DFT results

crystal  symmetry  system  method  remark  result  experiment
ordered In0.5Al1.5O3  No. 8  -  MACE-MPA-0 (machine-learned potential)  -  bulk modulus B 158 GPa  -
Ba2ZrTiO6  No. 225  -1.5% uniaxial strain along [111]  TPSS  doubtful: the result may have an error that comes from the set-up or the analysis  conduction-band effective mass 0.60 m₀  -
PtNi3Al4  P4/mmm  -4.5% uniaxial strain along [110], other dimensions held  SevenNet-0 (machine-learned potential)  -  strain energy Es 20.16 meV atom⁻¹; uniaxial stress σ (positive in tension) -11.84 GPa  -
La2CrO6  No. 121  -  RPBE  -  calculated smallest valence-to-conduction band gap at the same k-point 2.538 eV  La2CrO6 (C2/c): band gap 2.39 eV (powder, diffuse reflectance absorption edge)
ordered W0.5Mo0.5Te2  -  free-standing 2D crystal  DFT (PBEsol)  -  VBM depth below vacuum 4.84 eV  -
Sb4S3Te3  C2/m  -  optB88-vdW  -  volume 30.7 Å3/atom  -
NbCl5  No. 63  -  DFT (PBE)  -  calculated energy band gap 0.00 eV  NbCl5 (C2/m): band gap 2.7 eV
Cu2NiSn  No. 6  -  PET-OMat-S (machine-learned potential)  -  volume 13.8 Å3/atom  Cu2NiSn (Fm-3m): volume 13.26 Å³/atom (diffraction)
ordered AlP0.4As0.6  No. 160  -  DFT (LDA)  -  hole effective mass mh* harmonically averaged over directions 0.273 m₀  -
AuIn2Sn2Sb  R3m  -  DFT (r2SCAN)  -  N(E) within ~0.2 eV of EF 0.390 states/eV per atom  -
WTa5  No. 10  -  EAM (force field)  -  volume 17.6 Å3/atom  -
Ni2PAs  C2/m  -  MACE-MPA-0 (machine-learned potential)  -  volume 13.5 Å3/atom  -
Li8SiGeO8  No. 38  -  DFT (PBE)  -  volume 9.5 Å3/atom  -
Ti3Sn  No. 221  -0.75% uniaxial strain along [001]  SevenNet-l3i5 (machine-learned potential)  without LO-TO splitting  ω_max(Γ) 188 cm⁻¹  -
HfSnSe4  -  sheet, -2% uniaxial strain along a shortest lattice vector  DFT (LDA)  -  N(E) within ~0.2 eV of EF 0.190 states/eV per atom  -
Sr2BiAsO6  I4/m  -  DFT (PBE)  -  volume 14.1 Å3/atom  -
ordered MoSe0.5Te1.5  -  free-standing 2D crystal, +1% uniaxial strain along a shortest lattice vector, other dimensions held  DFT (PBEsol)  doubtful  conduction band minimum below the vacuum level 4.04 eV  -
Y2In3N5  I4/mmm  -  DFT (PBE)  doubtful: the gap is so narrow that the bands may be inverted  hole effective mass mh* harmonically averaged over directions 0.661 m₀  -
TiSiO4  No. 30  -  DFT (PBE)  -  static εr 29.3  Ti0.5Si0.5O2 (alloy): static permittivity 23 (sol-gel film calcined at 600 C, 0.5 kHz to 13 MHz, approximate)
cubic SrZrO3  No. 221  -  SCAN  -  calculated energy band gap 3.88 eV  -
BiTlS3  No. 161  at 0.5 GPa  DFT (PBEsol)  -  volume 25.5 Å3/atom  -
BaCa2Bi2  No. 164  -  DFT (PBE)  -  formation enthalpy -0.93 eV per atom  -
Ca5NiAl4P5  P3m1  -  DFT (PBE)  -  maximum atom-resolved spin moment 0.000 μ_B  -
stannite-type Ag2ZnSnS4  -  -  SevenNet-0 (machine-learned potential)  -  volume 23.7 Å3/atom  -